How well do first-principles methods describe Rb7NbAs4 (Pmn21)?

### Band gap
| source | value | notes |
|---|---|---|
| r2SCAN+rVV10 | 1.32 eV | calculated |
| HSE06 | 1.59 eV | calculated |
| experiment | 1.8 eV | - |

### Volume
| source | value | notes |
|---|---|---|
| r2SCAN+rVV10 | 35.41 Å³/atom | calculated |
| experiment | 36.18 Å³/atom | diffraction |